crystal; symmetry; system; functional; mean atomic volume [Å3/atom]; measured
cubic Ba₂P; Fm3̄m; -; rSCAN; 38; -
tetragonal AgCuZnSiSe₄; I4̄; -; PBEsol; 22; -
orthorhombic ScPb; Cmcm; -; r2SCAN; 25; -
GeSe2; Pbcn; -; HSE06; 24; -
wurtsalt ZnZrN₂; -; +3% isotropic strain within the (0001) plane; r2SCAN; 13; -
hexagonal YTeH; P6̄m2; uniaxial strain ε = -1.2% along [0001]; SevenNet-0+D3(BJ) (machine-learned potential); 19; -
orthorhombic Ba₂ZnO₃; Immm; -; r2SCAN; 17; Ba2ZnO3 (C2/c): volume = 17.36 Å³/atom (diffraction)
cubic Nb₃Ru; Fm3̄m; P = 15 GPa; r2SCAN; 16; -